DFT results

PET-OMat-S (machine-learned potential) gives Ge2SiC [P3m1] (at 8 GPa) a cell volume per atom of 16.7 Å^3/atom.

r²SCAN predicts that TiV2W3N6 [Imm2] (+1.5% uniaxial strain along [001]) has a cell volume per atom of 9.6 Å^3/atom.

MACE-MPA-0 (machine-learned potential) gives PbSnZr2O6 [P4/mmm] a cell volume per atom of 14.8 Å^3/atom.

PBE+D3(BJ) predicts that W2Ti2S3Se5 [No. 156] has a cell volume per atom of 19.4 Å^3/atom.

GFN1-xTB (tight binding) gives WMo3S6Se2 [Pm] (-1% uniaxial strain along [010]) (remark: doubtful: it relaxed to a cell whose proportions differ from the given one's by over 8%) a cell volume per atom of 17.9 Å^3/atom.

PBEsol gives Al4N2AsSb [No. 111] a cell volume per atom of 16.6 Å^3/atom.

MEAM (force field) predicts that Pt2Mo-type VNi2 [Immm] (-1.5% biaxial strain in the (010) plane) (remark: doubtful: it relaxed to a cell whose proportions differ from the given one's by over 8%) has a cell volume per atom of 11.8 Å^3/atom. When unstrained VNi2 (Immm) is measured, the volume is 11.57 Å³/atom (diffraction).

PBEsol predicts that ordered Ge0.5Si0.5O2 [No. 150] (+1% uniaxial strain along [0001]) has a cell volume per atom of 16.9 Å^3/atom.

PET-OMat-S (machine-learned potential) gives SnSi6Ge7 [No. 5] a cell volume per atom of 22.9 Å^3/atom.

PET-MAD-S 1.6+D3(BJ) (machine-learned potential) gives ordered Sn0.25Si0.25Ge0.5 [No. 156] (+1.2% uniaxial strain along [11-20]) a cell volume per atom of 25.0 Å^3/atom.

PBEsol gives PtPdTe2Se2 [P3m1] (+3% uniaxial strain along [11-20]) a cell volume per atom of 21.8 Å^3/atom.

PBEsol predicts that GdRu2Ge2 [No. 139] has a cell volume per atom of 17.5 Å^3/atom.